Simulation summary

1. Fe2Pt3Ni3 (space group Pmm2): PBE calculated bandgap 0.00 eV
2. TlGaSTe (space group Pm): PBE mean atomic volume 32.2 Å³/atom
3. GaAl2P3 (space group P3m1): GFN1-xTB (tight binding) mean atomic volume 21.8 Å³/atom
4. rammelsbergite (NiAs2) (space group Pnnm), +2.4% biaxial strain in the (001) plane: PBEsol distance from nickel to the furthest atom in its first coordination sphere 2.385 Å, strain perpendicular to the (001) plane -2.521 %
5. PtS2, two-dimensional crystal: HSE06 electron affinity 4.41 eV
6. Ca3MnAg5 (space group R-3): PBE mean atomic volume 23.0 Å³/atom
7. GdLaO3 (space group P3m1): PBEsol crystallographic density Dx 7.661 g/cm^3, mean nearest-neighbour distance 2.335 Å, unit cell dimension a 3.810 Å, cell parameter along the c axis 5.933 Å, ⟨d⟩ from the La site to its 4 NNs 2.380 Å
8. YAlN2 (space group P3m1): PET-OMat-S+D3(BJ) (machine-learned potential) GH 36.87 GPa, Hill-averaged Young's modulus 101.3 GPa, elastic modulus C11 194.3 GPa, elastic modulus C12 86.05 GPa, elastic modulus C13 107.5 GPa, elastic modulus C33 213.4 GPa
9. Mn2SnTiO6 (space group R3): SevenNet-0 (machine-learned potential) GH 44.01 GPa, Hill-averaged Young's modulus 119.5 GPa, elastic modulus C11 232.7 GPa, elastic modulus C12 129.4 GPa, elastic modulus C13 93.22 GPa, elastic modulus C33 179.6 GPa
10. Hf2ZrNbO8 (space group P-4m2), +1% biaxial strain in the (110) plane: PET-OMAD-S (machine-learned potential) mean atomic volume 10.9 Å³/atom
11. Ca2Mg4AsBi3 (space group P3m1): PBEsol effective mass of electrons 0.06 m₀
12. BN, two-dimensional crystal, +2% biaxial strain in its plane: LDA calculated minimum vertical band gap 4.455 eV
13. SiPCl (space group P1), +1.6% uniaxial strain along [001], other dimensions held: PBEsol+D3(BJ) hole effective mass (harmonic mean over directions) 0.371 m₀
14. HfZrCN (space group R3m), +3% biaxial strain in the (0001) plane, other dimensions held: PBE near-Fermi-level density of states (DOS, window half-width ≈ 0.2 eV) 0.247 states/eV per atom, average electron speed at the Fermi level 8.321 10⁵ m/s
15. ordered W0.5Mo0.5CoAl2 (space group Pmm2), +0.5% biaxial strain in the (001) plane: PBE (remark: not the ground state) unit cell dimension a 3.526 Å, cell length b 3.878 Å, cell parameter along the c axis 8.194 Å, crystallographic density Dx 7.493 g/cm^3, mean nearest-neighbour distance 2.592 Å, d_min(Co–first shell) 2.560 Å
16. Ga3PAs2 (space group Cm), Cm order: r2SCAN mean atomic volume 21.9 Å³/atom
17. RuPtCu2Al8 (space group C222): PBE formation energy per atom -0.38 eV per atom
18. In3GaAl2Sb6 (space group Cm): SevenNet-l3i5+D3(BJ) (machine-learned potential) (remark: without LO-TO splitting) highest optical phonon frequency at Γ 287 cm-1
19. Ca2RuSnO6 (space group I4/m): PBEsol formation energy per atom -2.05 eV per atom
20. NiFe (space group Fmmm): PBEsol near-Fermi-level density of states (DOS, window half-width ≈ 0.2 eV) 0.899 states/eV per atom, degree of spin polarisation around EF -48.73 %, largest on-site spin moment 2.586 μB [experimental value: NiFe (alloy, Fm-3m): ordered moment = 2.6 μB (for Fe, neutron diffuse scattering)]
21. HfZr2Ti2N5 (space group R-3m), -2% uniaxial strain along [0001]: PET-OMAD-S (machine-learned potential) mean atomic volume 10.6 Å³/atom
22. Ti2NBr (space group P-6m2), -1% biaxial strain in the (0001) plane: PBE lowest Γ-point phonon frequency excluding acoustic modes (imaginary reported as negative) 144.7 cm-1
23. Pd3Pt2NiGe3 (space group Pm): MACE-MPA-0 (machine-learned potential) formation energy per atom -0.46 eV per atom
24. Mg7ZnO8 (space group P2/m): PBE effective mass of electrons 0.34 m₀
25. GeSiN2O (space group P2_1): HSE06@PBE calculated minimum vertical band gap 5.177 eV
26. ordered TaSe1.5S0.5, two-dimensional crystal: MS2 (remark: doubtful: it includes the strain energy of another functional's geometry) formation energy per atom -0.89 eV per atom
27. EuPdSb (space group Pnma): PBE+U largest on-site spin moment 6.720 μB
28. Mg7S5Se2 (space group I-4m2): PBEsol GH 16.42 GPa, Hill-averaged Young's modulus 44.64 GPa, elastic modulus C11 81.14 GPa, elastic modulus C12 32.52 GPa, elastic modulus C13 46.86 GPa
29. ordered AlP0.5As0.5 (space group R3m), -1.5% uniaxial strain along [1-100], other dimensions held: HSE06@PBE calculated minimum vertical band gap 2.934 eV
30. SnHfSi2O8 (space group Pm), Pm order with 44% unlike pairs: WC (remark: doubtful: it includes the strain energy of another functional's geometry) E − E(Pm order, 22% unlike pairs) -0.008 meV atom⁻¹
31. Ti6ZnSb (space group P-6m2), at 7.5 GPa: revTPSS near-Fermi-level density of states (DOS, window half-width ≈ 0.2 eV) 0.793 states/eV per atom
32. SiC (space group P3m1): MACE-MPA-0 (machine-learned potential) (remark: doubtful: it relaxed to a cell whose proportions differ from the given one's by over 8%) mean atomic volume 10.3 Å³/atom [experimental value: SiC (24-layer polytype, R3m): volume = 10.37 Å³/atom (diffraction)]